Simulation summary

| compound | symmetry | system | theory | remark | result | measured |
|---|---|---|---|---|---|---|
| Ru₂CeSi₂ | #139 | -3% biaxial strain in the (100) plane | DFT-PBEsol | - | D(E) averaged from about 0.2 eV below to about 0.2 eV above E<sub>F</sub> 1.029 states/eV per atom; largest local spin magnetic moment μ<sub>spin</sub> 0.000 μ_B; E<sub>strained</sub> − E<sub>unstrained</sub> 22.39 meV per atom; direction-averaged in-plane stress σ<sub>ip</sub> (positive for tension) -7.756 GPa | - |
| MgZnO<sub>2</sub> | Cm | uniaxial strain ∥ [100]: -1.5% | PET-OMAD-S (machine-learned potential) | - | atomic volume 11.8 Å^3/atom | - |
| SrAl<sub>2</sub>HfO<sub>6</sub> | R32 | - | DFT (LDA) | - | heat of formation -3.47 eV atom⁻¹ | - |
| Li<sub>2</sub>AsCl | P-6m2 | - | DFT-r2SCAN | - | atomic volume 18.9 Å^3/atom | - |
| rutile SnO<sub>2</sub> | P4<sub>2</sub>/mnm | - | HSE06@PBE | - | calculated minimum direct energy gap 2.715 eV | band gap 3.5 eV (rutile) |
| cubic perovskite BaTiO<sub>3</sub> | - | uniaxial strain ∥ [111]: +2% | DFT-PBE | - | calculated minimum direct energy gap 1.772 eV | unstrained BaTiO3 (Pm-3m): band gap 3.41 eV (thermal gap from high-temperature equilibrium conductivity (above 600 C), conductivity minimum vs PO2) |
| dhcp Al | - | - | DFT-PBEsol | - | lowest optical phonon frequency at Γ (imaginary shown as negative) 86.60 cm⁻¹ | - |
| I-AuBr | I4<sub>1</sub>/amd | (001)-plane biaxial strain: +3% | MACE-MPA-0+D3(BJ) (machine-learned potential) | - | atomic volume 29.7 Å^3/atom | unstrained AuBr (I41/amd): volume 27.85 Å³/atom (diffraction) |
| SnCuO<sub>2</sub> | P4mm | - | PBE+D3(BJ) | doubtful | lattice parameter c 4.131 Å | - |
| MnFe<sub>3</sub>Co<sub>2</sub>Ni<sub>2</sub> | Fmmm | (001)-plane biaxial strain: +1% | DFT (LDA) | - | calculated bandgap 0.00 eV | - |
| InAlO<sub>3</sub> | R3m | - | DFT-PBE | doubtful | hole conductivity effective mass (directional harmonic mean) 1.518 m0 | - |
| WSnS<sub>3</sub>Se | - | isolated sheet | DFT-r2SCAN | - | average nearest-neighbour interatomic distance 2.464 Å; distance between the outermost atomic planes 3.169 Å; a-axis lattice constant 3.411 Å; b lattice parameter 6.398 Å; Sn-site bond length averaged over the 6 nearest neighbours 2.704 Å | - |
| SnZnTe2 | R-3m | - | PET-OMAD-S (machine-learned potential) | - | lowest optical phonon frequency at Γ (imaginary shown as negative) 46.37 cm⁻¹ | - |
| ferroelectric LiNbO<sub>3</sub> | R3c | uniaxial strain ∥ [1-100]: -2% | DFT-r2SCAN | - | mean lateral strain ε<sub>lat</sub> 0.473 % | - |
| Fe3TlTe3 | P63/m | +2.4% uniaxial strain along [0001] | DFT-PBE | - | D(E) averaged from about 0.4 eV below to about 0.4 eV above E<sub>F</sub> 0.636 states/eV per atom; spin polarization near the Fermi level 36.14 %; largest local spin magnetic moment μ<sub>spin</sub> 2.192 μ_B; E<sub>strained</sub> − E<sub>unstrained</sub> 2.482 meV per atom; stress along the uniaxial loading direction (positive for tension) 1.565 GPa | - |
| CdAs | Fm-3m | - | optB86b-vdW | doubtful: it includes the strain energy of another functional's geometry | heat of formation 0.12 eV atom⁻¹ | - |